| Formula | Symmetry | System | Theory | Result | observed |
|---|---|---|---|---|---|
| InN₄ScY₂ | Cmmm, orthorhombic | - | r²SCAN | computed band gap 1.28 eV | - |
| BCYZn | P4/nmm, tetragonal | - | r²SCAN | phonon-limited resistivity at 300 K 23.4 μΩ cm | - |
| CoGaIrZn | F-43m, cubic | - | PBEsol | bulk modulus 218 GPa | - |
| SrZrPbO5 | P-1 | - | SevenNet-0 (machine-learned potential) | lowest optical phonon at the zone centre (negative if imaginary) 39.70 cm⁻¹ | - |
| CdZnSeTe | P3m1 | -1.5% biaxial strain in the (0001) plane | r2SCAN+D3(BJ)+SOC | volume 27.6 Å³/atom | - |
| ordered YGa₀.₅Al₀.₅ | P4/mmm, tetragonal | - | WC | computed band gap 0.00 eV | - |
| Ru₆TaTi | P4/mmm, tetragonal | - | PET-OMAD-S (machine-learned potential) | elastic constant C44 142.6 GPa; Poisson's ratio (Hill average) 0.322; longitudinal speed of sound in a polycrystal 5.777 km/s; transverse speed of sound in a polycrystal 2.959 km/s; elastic Debye temperature 409.2 K | - |
| ordered Ga₀.₂Al₀.₈N | R3m, rhombohedral | - | AM05 | computed smallest direct gap 3.236 eV | - |
| In₂N₆Sc₃Y | Amm2, orthorhombic | - | HSE06 | computed band gap 1.64 eV | - |
| Se₅SnZn₄ | I4/mmm, tetragonal | - | HSE06 | volume 20.6 Å³/atom | - |
| chalcopyrite AgInTe₂ | - | P = 2 GPa | r²SCAN | volume 32.7 Å³/atom | AgInTe2 (I-42d) at ambient pressure: volume = 33.02 Å³/atom (diffraction) |
| ReTa₅ | P4/mmm, tetragonal | - | rev-vdW-DF2 | density of states within about 0.2 eV of the Fermi level 0.843 states/eV per atom | - |
| HgSSeZn | Cc, monoclinic | - | PBEsol | transverse speed of sound in a polycrystal 1.833 km/s; elastic Debye temperature 213.7 K | - |
| Hf2Ge | I4/mcm | - | PBEsol | lowest optical phonon at the zone centre (negative if imaginary) 93.18 cm⁻¹ | - |
| MgCdZn2Te2S2 | Cm | - | r²SCAN | mean distance from S to its 4 nearest neighbours 2.444 Å; mean distance from Te to its 4 nearest neighbours 2.722 Å | - |
| Ti4GaGe | P-6m2 | - | LAK | density of states within about 0.2 eV of the Fermi level 0.816 states/eV per atom | - |
| CdCsI₆Sc | P312, trigonal | - | LDA | volume 44.1 Å³/atom | - |
| CoCu₄La₂Ni₅ | Cmmm, orthorhombic | - | PBEsol | computed band gap 0.00 eV | - |
| Mg₂Pb₂S₃Se | Pmm2, orthorhombic | - | AM05 | formation energy -0.74 eV/atom | - |
| A-La₂O₃ | - | -1% strain applied along the [1-100] axis | PBEsol | volume 16.0 Å³/atom | unstrained La2O3 (Ia-3): volume = 18.62 Å³/atom (diffraction) |
| Ta₂TiW₄ | R-3m, rhombohedral | - | EAM (force field) | bulk modulus 223 GPa | - |
| BInSb₂ | P-4m2, tetragonal | +0.8% strain applied along the [001] axis | HSE06 | computed band gap 0.00 eV | - |
| AcCsF₄ | P4/mmm, tetragonal | +3% strain applied along the [001] axis | r²SCAN | static dielectric constant 7.7 | - |
| InNiRhSc | F-43m, cubic | - | vdW-DF-cx | formation energy -0.61 eV/atom | - |